Computed values

trigonal Ge3C (space group P3m1); GFN1-xTB (tight binding); Voigt–Reuss–Hill shear modulus: 31.64 GPa; isotropic Young's modulus in the Voigt–Reuss–Hill (VRH) scheme: 85.41 GPa; C11: 128.9 GPa; C12: 82.46 GPa; C13: 57.41 GPa; C33: 208.1 GPa
tetragonal Ti2RhSi2 (space group P4/mbm); HSE06; calculated E_gap: 0.00 eV
anti-La2O3-type Mg3N2; LC-ωPBE; V/N: 11.2 Å³ per atom
orthorhombic Sc2InN3 (space group Cmcm); GGA-PBEsol; formation energy: -1.27 eV/atom
Cd3PBrI2 (space group Pm), -0.75% uniaxial strain along [010]; r²SCAN; ΔE vs. the undeformed cell: 0.216 meV per atom; uniaxial stress (tension positive): -0.266 GPa
rhombohedral GeAs2Te4 (space group R-3m); LDA; frequency of the lowest Γ-point optical mode (negative values denote imaginary frequencies): -32.13 cm⁻¹
tetragonal Ti3Mn2Pd (space group P4/mmm); r²SCAN; mass density: 7.209 g/cm³; average nearest-neighbor distance ⟨dNN⟩: 2.564 Å; unit-cell parameter a: 3.010 Å; c-axis lattice parameter: 9.149 Å; mean first-shell distance ⟨R⟩ for the Ti site: 2.761 Å
orthorhombic TaAu (space group Cmme); r²SCAN; V/N: 17.6 Å³ per atom
tetragonal Ta3Ti3N4 (space group P4mm), with the lattice vectors of Ta3W3N4; LDA; calculated E_gap: 0.00 eV
rhombohedral ordered TiPtGe0.5Si0.5 (space group R3m), under uniaxial strain of -0.75% in the [0001] direction; HSE06; calculated E_gap: 1.65 eV
tetragonal CaIr2As2 (space group I4/mmm); PET-MAD-S 1.6 (machine-learned potential); formation energy: -0.63 eV/atom
tetragonal YSbO4 (space group I4_1/a); MACE-MPA-0 (machine-learned potential); formation energy: -2.51 eV/atom
trigonal In5AlP4As2 (space group P3m1), (0001) biaxial strain, ε∥ = +2.4%, ε⊥ = 0; r²SCAN (remark: without LO-TO splitting); highest-frequency Γ mode without LO–TO splitting: 413 cm⁻¹
rhombohedral Ba3Zn3SbAs2H3 (space group R3); HSEsol; frequency of the lowest Γ-point optical mode (negative values denote imaginary frequencies): 75.37 cm⁻¹
tetragonal HfRu2B2 (space group I4/mmm); WC; calculated E_gap: 0.00 eV
rhombohedral Fe2Ni2Al (space group R-3m); PBEsol+DMFT; largest lasting magnetic moment of any d shell in the paramagnetic regime: 2.208 Bohr magnetons; highest instantaneous on-site magnetic moment of the d electrons: 2.535 Bohr magnetons
orthorhombic V3Ag (space group Cmmm); r²SCAN; electron-phonon resistivity at 300 K: 41.3 μΩ-cm
tetragonal In2CdF4 (space group I4/mmm); r2SCAN+rVV10; CBM effective mass: 0.27 m₀
orthorhombic ordered Ga0.5Al0.5As (space group Pmm2); DD-r2SCANH; calculated E_gap: 2.11 eV
orthorhombic ordered Al0.5Ga0.5P0.25As0.75 (space group Pmm2); TPSS (remark: doubtful: it includes the strain energy of another functional's geometry); formation energy: -0.44 eV/atom
monoclinic ordered Ba0.5Sr0.5Pb2As2 (space group P2/m); vdW-DF3-opt1; formation energy: -0.57 eV/atom
cubic TiRuCu4 (space group F-43m); WC; calculated E_gap: 0.00 eV
In4B2As3Sb3 (space group P3m1); optB86b-vdW; calculated E_gap: 0.00 eV
tetragonal Pt5Cu4 (space group I4/mmm); EAM (force field); C44: 82.00 GPa; ν (Hill average): 0.383; longitudinal acoustic velocity (polycrystalline average): 3.990 km s⁻¹; aggregate shear-wave velocity VS: 1.740 km s⁻¹; θD from elastic constants: 248.4 K
AcBr2I (space group Cmcm); GGA-PBEsol (remark: without LO-TO splitting); highest-frequency Γ mode without LO–TO splitting: 145 cm⁻¹
InGaAl4P6 (space group P3m1), -2% biaxial strain in the (0001) plane; r²SCAN; εs: 10.1
trigonal PbZnSnS3 (space group P3m1); GGA-PBEsol; formation energy: -0.48 eV/atom
rhombohedral Cs3K2AgSb2 (space group R-3m), (0001)-plane biaxial strain: -3%; HSE06; V/N: 40.4 Å³ per atom
defect chalcopyrite MnGa2S4, (001)-plane biaxial strain: +1.5%; DD-r2SCANH; calculated E_gap: 3.65 eV [measured: unstrained MnGa2S4 (I-4): band gap = 3.47 eV (single crystal, in the basal plane, spectroscopic ellipsometry)]
LiScSTe (space group P3m1); HSE06; frequency of the lowest Γ-point optical mode (negative values denote imaginary frequencies): 115.7 cm⁻¹
cubic NbCo2Pt (space group Fm-3m); HSE06 (remark: doubtful: the cell is unstable against strain in DFT); Voigt–Reuss–Hill shear modulus: 83.99 GPa; isotropic Young's modulus in the Voigt–Reuss–Hill (VRH) scheme: 222.2 GPa; C11: 249.1 GPa; C12: 189.5 GPa; C44: 162.6 GPa; ν (Hill average): 0.323
rhombohedral InBiTe2 (space group R-3m); GAM; formation energy: -0.17 eV/atom